{"formula": "HfPd5", "sg": "F-43m", "xc": "DFT-PBE", "volume [Å³ per atom]": 16.5}
{"formula": "As2Sb2SeTe5", "sg": "Pm, #6", "xc": "PBE+D3(BJ)", "energy of formation [eV per atom]": -0.07}
{"formula": "NbOS", "case": "sheet, +2.4% biaxial strain in its plane", "xc": "DFT-PBEsol", "remark": "doubtful", "work function [eV]": 6.09}
{"formula": "indium monoantimonide (InSb)", "measured": "volume 34.12 Å³/atom (diffraction)", "xc": "DFT (r2SCAN)", "volume [Å³ per atom]": 35.3}